Formula; Space group; Case; Functional; Remark; Result; experiment
Ca2PdAu3In2; P3m1, No. 156; neutral Au vacancy (next to 1 Au, 4 Ca, 3 In and 3 Pd), 32-atom cell; PBEsol; -; density of states within about 0.4 eV of the Fermi level 0.447 states/eV per atom; -
Hf5C4N; Immm, No. 71; -; r²SCAN; -; "lattice constant a 3.270 Å; lattice constant b 4.612 Å; lattice constant c 16.35 Å; density 12.86 g/cm³; mean distance to the nearest neighbour 2.289 Å; shortest distance between two atoms 2.271 Å"; -
kesterite Cu2ZnGeTe4; -; Ag at the Zn position, 1 in 5; r²SCAN+rVV10; -; calculated gap between filled and empty levels 0.000 eV; -
Zn2Cd3STe4; Cm, No. 8; -; r²SCAN; -; hole mass (harmonic mean over directions) 0.443 m_e; -
(100)-oriented ZrCuSi2 surface; P4/nmm, No. 129; 3.7 Å film; LDA; -; density of states within about 0.2 eV of the Fermi level 0.694 states/eV per atom; -
(010)-oriented PtAg3 surface; C2/m, No. 12; 5.7 Å film; LDA; -; density of states within about 0.2 eV of the Fermi level 0.287 states/eV per atom; -
YHf2N3; P-3m1, No. 164; -; PBEsol; -; lowest optical phonon at the zone centre (negative if imaginary) 103.9 cm⁻¹; -
LaIrSiP; P4/nmm, No. 129; neutral Si-on-Ir antisite, 32-atom cell, from the pure elements; PBEsol; -; formation energy 2.09 eV; -
MnFe2Ni; P3m1; (11-20) surface, 3.7 Å film; HSE06; -; net magnetic moment 2.89 μB/atom; -
YMnSiN; P4/nmm, No. 129; -; LDA; -; "density of states within about 0.2 eV of the Fermi level 0.457 states/eV per atom; spin polarisation near the Fermi level 38.91 %; largest spin moment on one atom 1.591 μB"; -
cobalt (Co); -; slab model of the (0001) surface, about 10 Å thick, with Ir for the outermost Co; r²SCAN; -; calculated band gap 0.00 eV; -
(11-20)-oriented TiSiC2 surface; P3m1, No. 156; 8.1 Å film; PBEsol; -; surface energy 2.07 J/m2; -
CsBr; P63/mmc; (10-10) surface, 12.9 Å film; HSE12; doubtful: it includes the strain energy of another functional's geometry; surface energy 0.13 J/m2; -
disilicon dinitride oxide (Si2N2O); Cmc21, No. 36; Co at the Si position, 1 in 16; LDA; -; "calculated widest gap near the Fermi level 2.935 eV; calculated gap between filled and empty levels 0.060 eV"; -
(110)-oriented MgZrRhZn surface; F-43m, No. 216; 9.1 Å film; HSE06; doubtful: it includes the strain energy of another functional's geometry; surface energy 1.48 J/m2; -
Cd4Zn4Se7Te; Pm, No. 6; In at the Zn position (site 4 of 4), 1 in 8; LDA; doubtful; "net spin moment of the cell 0.433 μB; largest spin moment on one atom 0.117 μB"; -
(10-10)-oriented MgAgCl3 surface; P-31m, No. 162; 17.0 Å film; r²SCAN; -; "mean distance to the nearest neighbour 2.439 Å; distance between the film's outermost nuclei 16.20 Å; shortest distance between two atoms 2.316 Å"; -
α-CaB2H8; Fddd; neutral Li interstitial, 44-atom cell; HSE06; -; "calculated widest gap near the Fermi level 6.145 eV; calculated gap between filled and empty levels 0.000 eV"; -
Mg13Mn; C2/m, No. 12; -; LDA; not the ground state; "density of states within about 0.4 eV of the Fermi level 0.501 states/eV per atom; spin polarisation near the Fermi level -24.05 %; largest spin moment on one atom 3.298 μB"; -
(100)-oriented IrIn3 surface; Pnma, No. 62; 7.5 Å film; HSEsol; -; calculated band gap 0.00 eV; bulk IrIn3 (P42/mnm): band gap = 0 eV (metallic, no gap)
FeNi5; Cmmm; (010) surface, 10.4 Å film; PBEsol; -; surface energy 2.59 J/m2; -
w-boron nitride; P63mc, No. 186; Cl at the N position, 4.17% Cl; SCAN+rVV10; doubtful: the moment doesn't fit the electron count, so bands are partly filled on this k-mesh; "net spin moment of the cell 1.75 μB; largest spin moment on one atom 0.183 μB"; -
Gd2SCl4; C2/c; (001) surface, 10.3 Å film; HSE06; -; largest spin moment on one atom 7.006 μB; -
YbPt3; Pm-3m, No. 221; -; optB88-vdW; -; density of states within about 0.4 eV of the Fermi level 0.771 states/eV per atom; -
HfCuAl5; P4/mmm, No. 123; neutral interstitial B atom, 28-atom cell, from the pure elements; r²SCAN-L; doubtful: it includes the strain energy of another functional's geometry; formation energy 1.14 eV; -
(010)-oriented Ti6WIr5 surface; Cmmm, No. 65; 12.9 Å film; r²SCAN; -; surface energy 2.07 J/m2; -
(010)-oriented Cd2Hg2STe3 surface; Cm, No. 8; 9.0 Å film; HISS; -; calculated band gap 1.97 eV; -
(101)-oriented Mg2Sc2Ir4B surface; I4/mmm, No. 139; 9.4 Å film; GAM; -; work function 3.89 eV; -
eta2-AlCu; C2/m, No. 12; Hg at the Al position (next to 3 Al and 8 Cu), 20% Hg; r²SCAN; -; "lattice constant a 12.29 Å; lattice constant b 4.149 Å; lattice constant c 6.918 Å; mean distance from the doped site to its 11 nearest neighbours 2.776 Å; change in volume per atom 5.071 %"; -
W3Ni2N; P4132, No. 213; -; HSE06; -; formation energy -0.11 eV/atom; -
TiZn3; -; slab model of the (0001) surface, about 8 Å thick, with Pt for the outermost Zn; r²SCAN; -; density of states within about 0.2 eV of the Fermi level 0.587 states/eV per atom; -
ZrTe2; P63mc; sheet, 2 layers; HSE12s; doubtful: the result may have an error that comes from the set-up or the analysis; work function 4.98 eV; -